Experimentally, K3Sb (hexagonal, P63/mmc) has a band gap of 1.1 eV (n-type photocathode). According to r2SCAN meta-GGA, K3Sb (P6_3/mmc) (at 1.5 GPa) has a calculated E_g of 0.95 eV.
In the lab, HgSe (F-43m) shows a bulk modulus of 51.7 GPa (zincblende). At the DFT (PBE) level, zincblende HgSe shows a K_0 of 42 GPa.
At the DFT (PBE) level, Ba2Sn (Pnma) (under uniaxial strain of +4.5% in the [001] direction) shows a unit-cell parameter a of 8.680 Å, a b of 5.627 Å, a unit-cell parameter c of 11.20 Å, a mass per unit volume of 4.778 g/cm^3, a mean distance to the closest neighbouring atom of 3.625 Å and a minimum first-shell distance around Ba of 3.583 Å.
At the DFT-LDA level, SrCdOS (R3m) (at 4 GPa) shows a calculated minimum direct energy gap of 1.338 eV.
According to DFT (PBEsol), Fe2PdMn (P3m1) (+2% (0001) biaxial strain) (remark: not the ground state; doubtful) has an electronic DOS in a window of about ±0.2 eV centered on the Fermi energy of 1.145 states/eV per atom, a mean carrier speed at the Fermi energy of 2.615 10⁵ m/s, a spin polarization near E_F of -12.40 %, a highest spin magnetic moment among all atomic sites of 2.358 μ_B, an E_strain of 11.70 meV atom⁻¹ and an avg. in-plane stress (+ = tension) of 7.795 GPa.
At the MEAM (force field) level, Si5C3 (Pm) (under uniaxial strain of +2% in the [100] direction) shows an E_strain of 3.382 meV atom⁻¹ and a stress along the uniaxial loading direction (positive for tension) of 4.280 GPa.
At the DFT-LDA level, Zn3CSe (Pmmm) shows a unit-cell parameter a of 3.431 Å, a b of 3.789 Å, a unit-cell parameter c of 5.854 Å, a mass per unit volume of 6.266 g/cm^3 and a mean distance to the closest neighbouring atom of 2.119 Å.
Experimentally, Se (P21/c) has a volume of 28.47 Å³/atom (173 K, diffraction). According to r2SCAN+rVV10, Se (Pm-3m) has a mean atomic volume of 22.0 Å3/atom.
At the r2SCAN meta-GGA level, MgZnO2 (P4mm) shows a mean atomic volume of 9.5 Å3/atom.
In experiments on MgCO3 (R-3c), the density is 3.01 g/cm³ and a = 4.62, c = 14.99 Å (magnesite). According to r2SCAN meta-GGA, magnesite (MgCO3) (R-3c) has a mass per unit volume of 3.034 g/cm^3, a mean distance to the closest neighbouring atom of 1.450 Å, a unit-cell parameter a of 4.634 Å, a unit-cell parameter c of 14.89 Å and an average distance from the Mg site to its 6 nearest neighbors of 2.094 Å.
According to PET-OMAD-S (machine-learned potential), a sheet of ZrSeTe (remark: without LO-TO splitting) has a top zone-centre optical mode of 244 cm^-1.
At the DFT (PBE) level, HfTi2N3 (I4/mmm) shows a mass per unit volume of 8.387 g/cm^3, a mean distance to the closest neighbouring atom of 2.109 Å, a unit-cell parameter a of 3.088 Å, a unit-cell parameter c of 13.14 Å and an average distance from the Ti site to its 6 nearest neighbors of 2.185 Å.